{"compound": "PdSe5Si2", "space_group": "Pm, No. 6", "method": "HSE06 hybrid DFT", "computed band gap [eV]": 1.39}
{"compound": "K2LiVS4", "space_group": "Fddd", "method": "HSE06 hybrid DFT", "computed band gap [eV]": 2.55}
{"compound": "Br5MnRb3", "space_group": "Cmcm, No. 63", "method": "r2SCAN+rVV10", "computed band gap [eV]": 2.89}
{"compound": "AgBa2O10Ta3", "space_group": "C2/m, No. 12", "method": "r2SCAN+rVV10", "computed band gap [eV]": 1.43}
{"compound": "PbTi2O6", "space_group": "P-31m", "method": "r2SCANh", "computed band gap [eV]": 2.35}
{"compound": "BiFO", "space_group": "C2/m, No. 12", "method": "HSE06 hybrid DFT", "computed band gap [eV]": 4.62, "measured": "BiFO (P4/nmm): optical gap = 3.67 eV (from a Tauc plot for an indirect gap, at an unstated temperature, by diffuse reflectance, on a powder)"}
{"compound": "half-Heusler HfIrSb", "space_group": "F-43m, No. 216", "method": "r2SCAN meta-GGA", "computed band gap [eV]": 1.32}
{"compound": "AuNSr", "space_group": "C2/m, No. 12", "method": "r2SCAN meta-GGA", "computed band gap [eV]": 0.00}
{"compound": "K2HfCl6", "space_group": "Fm-3m", "method": "HSEsol", "computed band gap [eV]": 5.33}
{"compound": "K3Cu3PN", "space_group": "R3m", "method": "HSEsol", "computed band gap [eV]": 2.18}
{"compound": "B2 FRb", "method": "HSE06 hybrid DFT", "computed band gap [eV]": 8.40, "measured": "FRb (NaCl structure, Fm-3m): band gap = 10.3 eV"}
{"compound": "CsCu2NbSe4", "space_group": "Ama2, No. 40", "method": "r2SCAN+rVV10", "computed band gap [eV]": 1.71}
{"compound": "GaIr4LiMn2", "space_group": "R-3m, No. 166", "method": "r2SCAN meta-GGA", "computed band gap [eV]": 0.00}
{"compound": "CdMg4Te5", "space_group": "R3m, No. 160", "method": "HSE06 hybrid DFT", "computed band gap [eV]": 2.56}
{"compound": "AsRuV", "space_group": "Pnma, No. 62", "method": "DFT (PBE)", "computed band gap [eV]": 0.00}
{"compound": "TlAu3Se2", "space_group": "P21/m", "method": "HSE06 hybrid DFT", "computed band gap [eV]": 1.22}